Computed values

GGA-PBE run on CrMn₃Zn₄ (P4/mmm) (remark: not the ground state) finished: largest local spin magnetic moment μ_spin = 2.897 μ_B
HSE06 hybrid DFT run on ZnCuO2 (P4/mmm), on the lattice of ZnCdO2 finished: largest local spin magnetic moment μ_spin = 0.795 μ_B
r2SCAN meta-GGA run on Ca4Mn6MoO16 (Fmm2) finished: largest local spin magnetic moment μ_spin = 3.540 μ_B
r2SCAN meta-GGA run on BiFeO₅V (P-1) finished: largest local spin magnetic moment μ_spin = 3.670 μ_B
GGA-PBE run on AsFeHf (Pnma) finished: largest local spin magnetic moment μ_spin = 0.440 μ_B
GGA-PBE run on CdMnO₆Ti₂ (R3), +0.75% biaxial strain in the (0001) plane finished: largest local spin magnetic moment μ_spin = 4.019 μ_B, E_strained − E_unstrained = 1.276 meV atom⁻¹, average in-plane stress (σxx + σyy)/2 (tensile > 0) = 2.488 GPa
HSE06 hybrid DFT run on beta-MnO2 (P42/mnm), -2.4% biaxial strain in the (001) plane (remark: doubtful: differences from other cells or methods may come from unequal k-meshes, smearings or other settings) finished: largest local spin magnetic moment μ_spin = 2.484 μ_B; vs experiment: unstrained MnO2 (P42/mnm): ordered moment = 2.34 μB (for Mn)
GGA-PBE run on PrMnCo (Ima2), -1.2% biaxial strain in the (001) plane finished: largest local spin magnetic moment μ_spin = 2.529 μ_B, E_strained − E_unstrained = 1.526 meV atom⁻¹, average in-plane stress (σxx + σyy)/2 (tensile > 0) = -1.298 GPa
GGA-PBEsol run on FeNbO4 (Cmmm) (remark: not the ground state) finished: largest local spin magnetic moment μ_spin = 3.727 μ_B
r2SCAN meta-GGA run on AgCrO₂ (C2/m), +1.5% biaxial strain in the (010) plane finished: largest local spin magnetic moment μ_spin = 2.668 μ_B
GGA-PBEsol run on MnSe (P63/mmc) finished: largest local spin magnetic moment μ_spin = 3.853 μ_B
GGA-PBEsol run on GeRu₄Si (P-6m2), at 2 GPa (remark: doubtful) finished: largest local spin magnetic moment μ_spin = 0.379 μ_B
PBEsol+D3(BJ) run on CuHgCl4 (P-4m2) finished: largest local spin magnetic moment μ_spin = 0.475 μ_B
GGA-PBEsol run on ZnMnNiO4 (Imma) finished: largest local spin magnetic moment μ_spin = 2.683 μ_B
PBE+U run on CoF₁₁Hf₂Li (C2/m) finished: largest local spin magnetic moment μ_spin = 2.820 μ_B
HSE06 hybrid DFT run on Sr2TiRuO6 (P4/mmm), at 3 GPa finished: largest local spin magnetic moment μ_spin = 1.433 μ_B